{"compound": "Mn2TmGe2", "space_group": "I4/mmm, tetragonal", "system": "under biaxial strain of +1.5% in the (110) plane", "method": "HSE03", "calculated energy gap [eV]": 0.0}
{"compound": "Al3PtW2", "space_group": "R-3m, rhombohedral", "system": "at the lattice parameters of Ta2PtAl3", "method": "r2SCAN meta-GGA", "calculated energy gap [eV]": 0.0}
{"compound": "CO2", "space_group": "P42/mnm", "system": "at 2 GPa", "method": "HSE06+D3", "calculated energy gap [eV]": 8.4}
{"compound": "Co2MgAsP", "space_group": "I4mm, tetragonal", "method": "HISS", "calculated energy gap [eV]": 0.0}
{"compound": "NiZrSb", "space_group": "Cmcm, orthorhombic", "method": "vdW-DF-cx", "calculated energy gap [eV]": 0.0}
{"compound": "NiAgS2", "space_group": "P63/mmc, hexagonal", "system": "under biaxial strain of +2.25% in the (0001) plane", "method": "rMS-RPBEl", "calculated energy gap [eV]": 0.0}
{"compound": "In4NAs3", "space_group": "P3m1, trigonal", "system": "+3% uniaxial deformation along [0001], cell otherwise fixed", "method": "DFT-LDA", "calculated energy gap [eV]": 0.0}
{"compound": "C4H24Cl2N8NiO8Se4", "space_group": "P-1, triclinic", "method": "HSE06 hybrid DFT", "calculated energy gap [eV]": 4.1}
{"compound": "Ti4MoWSe2Te10", "space_group": "Cm", "system": "-2% uniaxial strain along [010]", "method": "rVV10", "calculated energy gap [eV]": 0.0}
{"compound": "ZrCo2Si2", "space_group": "I4/mmm, tetragonal", "method": "HSE06 hybrid DFT", "calculated energy gap [eV]": 0.0}
{"compound": "MoTi4Si3", "space_group": "Cmmm, orthorhombic", "system": "at p = 8 GPa", "method": "r2SCAN meta-GGA", "calculated energy gap [eV]": 0.0}
{"compound": "GaNa2I3", "space_group": "C2/m, monoclinic", "system": "C2/m ordering", "method": "HSE06 hybrid DFT", "calculated energy gap [eV]": 3.7}
{"compound": "CH3N3O2Se", "space_group": "P-1", "system": "+0.8% biaxial strain in the (010) plane", "method": "PBEsol+D3(BJ)", "calculated energy gap [eV]": 3.7}
{"compound": "InAl4AsSb4", "space_group": "Imm2", "system": "on the lattice of GaAl4AsSb4", "method": "GW (G₀W₀@r2SCAN)", "calculated energy gap [eV]": 1.9}
{"compound": "Fe11Si", "space_group": "Cmmm, orthorhombic", "system": "at p = 9 GPa", "method": "DFT (PBEsol)", "calculated energy gap [eV]": 0.0}
{"compound": "W2ZrO8", "space_group": "P-3m1, trigonal", "experimental value": "W2ZrO8 (P213): band gap 4.0 eV", "method": "r2SCAN0", "calculated energy gap [eV]": 6.1}
{"compound": "L12 Co3V", "method": "HSE06 hybrid DFT", "calculated energy gap [eV]": 0.0}
{"compound": "In4NAs2Sb", "space_group": "R3m", "system": "-1% uniaxial strain along [0001]", "method": "r2SCAN meta-GGA", "calculated energy gap [eV]": 0.0}
{"compound": "Mo4ZrHfO16", "space_group": "C2, monoclinic", "method": "evGW0@r2SCAN", "calculated energy gap [eV]": 4.9}
{"compound": "InRu2Y3", "space_group": "P4/mmm, tetragonal", "system": "+2% uniaxial deformation along [100], cell otherwise fixed", "method": "HSE06 hybrid DFT", "calculated energy gap [eV]": 0.0}
{"compound": "TaScC2", "space_group": "Pmmn, orthorhombic", "system": "ε_[100] = -1%, uniaxial", "method": "DFT (PBEsol)", "calculated energy gap [eV]": 0.0}
{"compound": "SnSe2", "space_group": "Pbca, orthorhombic", "experimental value": "SnSe2 (CdI2 type, P-3m1): band gap 0.97 eV (single crystal, 300 K, indirect, forbidden transitions, optical absorption edge)", "method": "HSE06 hybrid DFT", "calculated energy gap [eV]": 0.0}
{"compound": "HgS", "space_group": "P63/mmc, hexagonal", "experimental value": "HgS (α (cinnabar), P3121): band gap 2.03 eV (298 K, direct)", "method": "HSEsol", "calculated energy gap [eV]": 0.0}
{"compound": "TaHf4C5", "space_group": "I4/m, tetragonal", "method": "HISS", "calculated energy gap [eV]": 0.0}